{"formula": "RbOsCl6", "sg": "P4/nmm", "xc": "r²SCAN+rVV10", "volume [Å³ per atom]": 28.6}
{"formula": "rhombohedral CuBaRbC4", "sg": "R3m, rhombohedral", "xc": "HSE06", "volume [Å³ per atom]": 25.8}
{"formula": "triclinic K2CuFeC6N6", "sg": "P-1, triclinic", "xc": "r²SCAN", "volume [Å³ per atom]": 15.6, "expt.": "volume = 15.84 Å³/atom (diffraction)"}
{"formula": "tetragonal HgBiO2Cl", "sg": "P4/nmm, tetragonal", "xc": "optB86b-vdW", "volume [Å³ per atom]": 17.8}
{"formula": "monoclinic Mn2Cu3Na3O10", "sg": "Cm, monoclinic", "xc": "r²SCAN+U", "volume [Å³ per atom]": 11.2}
{"formula": "rhombohedral HgCs4As2", "sg": "R-3m, rhombohedral", "xc": "r²SCAN+rVV10", "volume [Å³ per atom]": 46.3}
{"formula": "Cs2FeO(PO4)", "sg": "Ama2", "xc": "r²SCAN+U", "volume [Å³ per atom]": 20.4}
{"formula": "hexagonal BeOs3W2", "sg": "P63/mmc, hexagonal", "xc": "r²SCAN", "volume [Å³ per atom]": 14.0}
{"formula": "ZnMn2O4", "sg": "I41/amd", "xc": "r²SCAN+U", "volume [Å³ per atom]": 10.8, "expt.": "volume = 10.80 Å³/atom (diffraction)"}
{"formula": "orthorhombic MoBe4O3N2", "sg": "Pmn21, orthorhombic", "xc": "r²SCAN", "volume [Å³ per atom]": 7.9}
{"formula": "tetragonal RhPt2O4", "sg": "P42/mmc, tetragonal", "xc": "r²SCAN", "volume [Å³ per atom]": 12.4}
{"formula": "tetragonal Fe2Tl7O2Cl8", "sg": "P4/mmm, tetragonal", "xc": "r²SCAN", "volume [Å³ per atom]": 25.4}
{"formula": "monoclinic CrSbF8", "sg": "C2/m, monoclinic", "xc": "r²SCAN+U", "volume [Å³ per atom]": 16.0}
{"formula": "MgPt(CN)2", "sg": "R-3m", "xc": "r²SCAN", "volume [Å³ per atom]": 12.1}
{"formula": "hexagonal Be3Mn2Ge", "sg": "P63/mmc, hexagonal", "xc": "r²SCAN", "volume [Å³ per atom]": 10.6}
{"formula": "tetragonal Y4AsP2", "sg": "I4/mmm, tetragonal", "xc": "r²SCAN", "volume [Å³ per atom]": 25.8}